DFT results

Calculations on orthorhombic Ba3Er2P4S16 in Pbcn with revTPSS yield a cell parameter a of 19.175 Å, a unit-cell parameter b of 10.318 Å and a length of lattice vector c of 12.638 Å. Experimentally, it has a = 19.078, b = 10.241, c = 12.568 Å (293 K, diffraction, on the paper's own axes). With r2SCAN meta-GGA, we obtain for NbS2Cl2 in C2/m a cell parameter a of 6.315 Å, a length of lattice vector c of 6.995 Å and a crystallographic angle β of 110.68 °. In experiments on it, a = 6.278, b = 11.091, c = 6.693 Å (crystal structure determination, on the paper's own axes). With PBE+D3, we obtain for monoclinic K2AgIn3Se6 in C2/c a cell parameter a of 11.663 Å, a unit-cell parameter b of 11.665 Å, a length of lattice vector c of 21.352 Å and a crystallographic angle β of 98.18 °. Calculations on orthorhombic Pb4V2O4(Se2O5)(SeO3)4 in Fdd2 with MS2 yield a cell parameter a of 12.273 Å, a unit-cell parameter b of 25.111 Å and a length of lattice vector c of 13.122 Å. When Pb4V2O4(Se2O5)(SeO3)4 (Fdd2) is measured, a = 12.215, b = 25.029 Å (single crystal, 296 K, single-crystal X-ray diffraction, on the paper's own axes). Calculations on rhombohedral chromic oxide (Cr2O3) in R-3c with r2SCAN+rVV10 yield a cell parameter a of 4.931 Å and a length of lattice vector c of 13.609 Å. Measurements on it find a = 4.96, c = 13.589 Å (diffraction). With B3LYP, we obtain for rock-salt europium monosulfide in Fm-3m a cell parameter a of 6.050 Å. When EuS (Fm-3m) is measured, a = 5.968 Å (rocksalt, 298.15 K). Calculations on tetragonal gadolinium orthovanadate (GdVO4) in I41/amd with BLYP yield a cell parameter a of 7.342 Å and a length of lattice vector c of 6.441 Å. Measurements on GdVO4 (I41/amd) find a = 7.19, c = 6.33 Å (X-ray diffraction). Calculations on fluorite-type strontium dichloride with revTPSS yield a cell parameter a of 7.006 Å. Measurements on it find a = 6.977 Å (fluorite type). Calculations on hercynite (iron(II) aluminate) with optB86b-vdW yield a cell parameter a of 8.167 Å. As measured, it has a = 8.12 Å (H1_1 (spinel type), diffraction). Calculations on fluorite-type cobalt disilicide with vdW-DF3-opt2 yield a cell parameter a of 5.342 Å. Experiment gives it a = 5.367 Å (CaF2 type (C1), X-ray diffraction). Calculations on orthorhombic Ba2SiO4 in Pnma with vdW-DF2 yield a cell parameter a of 7.658 Å, a unit-cell parameter b of 5.966 Å and a length of lattice vector c of 10.500 Å. Experimentally, it has a = 7.507, b = 5.811, c = 10.22 Å (powder XRD, on the paper's own axes). With revPBE, we obtain for NaCl-type strontium monoselenide a cell parameter a of 6.362 Å. As measured, it has a = 6.232 Å (NaCl type). With r2SCANh, we obtain for Cu2Sb in P4/nmm a cell parameter a of 3.984 Å and a length of lattice vector c of 6.103 Å. As measured, it has a = 3.99, c = 6.09 Å (Cu2Sb type). Calculations on KV2O4(IO3)3 in Ima2 with r2SCAN+D3 yield a cell parameter a of 13.772 Å, a unit-cell parameter b of 10.150 Å and a length of lattice vector c of 7.986 Å. When it is measured, a = 14.136, b = 10.201, c = 8.064 Å (293 K, diffraction, on the paper's own axes). With BEEF-vdW, we obtain for hexagonal Zr5Sn3 in P63/mcm a cell parameter a of 8.552 Å and a length of lattice vector c of 5.807 Å. Measurements on Zr5Sn3 (P63/mcm) find a = 8.46, c = 5.78 Å (D8_8 type, single crystal, X-ray diffraction). Calculations on α-tellurium(IV) oxide in P41212 with revPBE yield a cell parameter a of 5.144 Å and a length of lattice vector c of 7.860 Å. Measurements on TeO2 (P41212) find a = 4.811, c = 7.613 Å (powder X-ray diffraction). Calculations on A-type cerous oxide with PBE+D3 yield a cell parameter a of 3.814 Å and a length of lattice vector c of 5.996 Å. Experiment gives it a = 3.9, c = 6.1 Å (hexagonal). With PBE0, we obtain for BaSrTi2O6 in Fm-3m a cell parameter a of 7.873 Å. Calculations on Heusler Rh2CuSn in Fm-3m with LAK yield a cell parameter a of 6.270 Å. In experiments on it, a = 6.146 Å (Heusler). With vdW-DF2, we obtain for monoclinic dipotassium disilicate (K2Si2O5) in Cc a cell parameter a of 16.595 Å, a unit-cell parameter b of 11.433 Å, a length of lattice vector c of 10.086 Å and a crystallographic angle β of 115.90 °. Calculations on orthorhombic chromium monoboride with vdW-DF3-opt2 yield a cell parameter a of 2.911 Å, a unit-cell parameter b of 7.808 Å and a length of lattice vector c of 2.902 Å. Experimentally, it has a = 2.96, b = 7.81, c = 2.94 Å (diffraction, on the paper's own axes). With r2SCAN+D3, we obtain for PdSn2 in I41/acd a cell parameter a of 6.495 Å and a length of lattice vector c of 24.401 Å. Experiment gives it a = 6.49, c = 24.39 Å (low-temperature, tI48). Calculations on orthorhombic BaSm2CuO5 in Pnma with PBE+D3 yield a cell parameter a of 12.362 Å, a unit-cell parameter b of 5.756 Å and a length of lattice vector c of 7.303 Å. When it is measured, a = 12.405, b = 5.744, c = 7.283 Å (diffraction, on the paper's own axes). With vdW-DF2, we obtain for orthorhombic barium dibromide in Pnma a cell parameter a of 8.520 Å, a unit-cell parameter b of 5.098 Å and a length of lattice vector c of 10.221 Å. Experimentally, it has a = 8.276, b = 4.956, c = 9.919 Å (quoted from Brackett et al., on the paper's own axes). With BLYP, we obtain for monoclinic Nb3Se5Cl7 in P21/m (remark: it relaxed far from the starting structure) a cell parameter a of 13.891 Å, a unit-cell parameter b of 12.926 Å, a length of lattice vector c of 12.566 Å and a crystallographic angle β of 83.21 °. With r2SCANh, we obtain for calciotantite (CaTa4O11) a cell parameter a of 6.207 Å and a length of lattice vector c of 12.262 Å. When CaTa4O11 (P6322) is measured, a = 6.213, c = 12.265 Å (powder, Guinier X-ray diffraction). Calculations on β-germanium(IV) sulfide with optB88-vdW yield a cell parameter a of 6.778 Å, a unit-cell parameter b of 16.283 Å, a length of lattice vector c of 11.332 Å and a crystallographic angle β of 90.98 °. Experimentally, it has a = 6.695, b = 16.037, c = 11.423 Å (monoclinic layered, single crystal, 300 K, single-crystal X-ray diffraction, on the paper's own axes). Calculations on chrysoberyl (beryllium aluminum oxide) with r2SCAN meta-GGA yield a cell parameter a of 9.403 Å, a unit-cell parameter b of 5.473 Å and a length of lattice vector c of 4.422 Å. In experiments on it, a = 9.415 Å (X-ray diffraction, on the paper's own axes). With HSE06 hybrid DFT, we obtain for orthorhombic TlTaS3 in Pnma a cell parameter a of 9.437 Å, a unit-cell parameter b of 3.516 Å and a length of lattice vector c of 14.580 Å. As measured, it has a = 9.228, b = 3.503, c = 14.209 Å (diffraction, on the paper's own axes). Calculations on orthorhombic barium manganese tetrafluoride (BaMnF4) in Cmc21 with rev-vdW-DF2 yield a cell parameter a of 4.256 Å, a unit-cell parameter b of 15.062 Å and a length of lattice vector c of 5.949 Å. In experiments on it, a = 4.219, b = 15.098, c = 6.001 Å (245 K, diffraction, on the paper's own axes). Calculations on monoclinic europium(III) phosphate (EuPO4) in P21/c with PBE0 yield a cell parameter a of 6.351 Å, a unit-cell parameter b of 6.895 Å, a length of lattice vector c of 8.029 Å and a crystallographic angle β of 126.04 °. In the lab, it shows b = 6.862 Å (diffraction, on the paper's own axes). Calculations on beta-germanium monotelluride with GGA-PBEsol yield a cell parameter a of 5.907 Å. As measured, GeTe (Fm-3m) has a = 5.986 Å (NaCl type).